Calculated properties

compound	space group	case	functional	calculated electronic band gap [eV]	experiment
MgCd3SeSTe2	Pm	-	mBJ	1.9	-
YIn4P5	I-4m2	-	HSE06 hybrid DFT	1.4	-
Sc2AlN3	Immm	-	DD-RSH-CAM	1.8	-
TiCoGe	P-62m	-3.6% uniaxial deformation along [11-20], cell otherwise fixed	r2SCAN+rVV10	0.0	-
epsilon-InSe	P-6m2	-	DD-RSH-CAM	1.5	band gap = 1.31 eV (4 K, near-band-edge photoluminescence peak)
B2Al4N3As3	P3m1	-	DFT (PBEsol)	0.0	-
BaAlGaB2O7	R3	-	r2SCAN meta-GGA	5.0	-
N2SeS2O2	C2/c	at 0.5 GPa	optB86b-vdW	1.4	-
Li2Nb2Se3S	P3m1	-	r2SCAN0+SOC	1.8	-
La4NiIn3	Pmm2	-	AM05	0.0	-
GaAl2Sb3	I-4m2	0.5 GPa	DFT (PBEsol)	0.7	-
Cs2HgS2	I4/mmm	-	SCAN	2.5	-
RbNaHgF6	P312	on the lattice of CsNaHgF6	r2SCAN meta-GGA	0.0	-
SnO	P213	-	DSH	3.0	SnO (P4/nmm): band gap = 0.7 eV
As2SSe2	R-3m	-	r2SCAN+D3(BJ)	0.6	As2SSe2 (amorphous): optical gap = 1.62 eV (298 K, glass; edge at 15% transmission, 0.178 cm thick (absorption about 8 cm-1), optical transmission)
SnSi3	P-6m2	on the lattice of GeSi3	LDA+SOC	0.0	-
In2Al3GaAs4P2	Cm	3 GPa	HSE06 hybrid DFT	1.5	-
Cs6Au2IBr3	C2	-	r2SCAN meta-GGA	3.6	-
Hf2PtS4Te2	Cm	-	HSE06+D3(BJ)	0.4	-
TiWCoCu	Pmmm	-	r2SCAN meta-GGA	0.0	-
V2Zn5Pt	C222	-	PBEsol+DMFT	0.0	-
wurtzite AlP	P63mc	+1.6% biaxial strain in the (0001) plane	HSE06 hybrid DFT	2.6	unstrained AlP (F-43m): band gap = 2.45 eV (300 K, indirect absorption edge)
AlBP2	Pmn2_1	+2.4% uniaxial deformation along [001], cell otherwise fixed	HSE06 hybrid DFT	1.3	-
B2AsN	P-4m2	+1.5% biaxial strain parallel to (001)	HSE06 hybrid DFT	0.7	-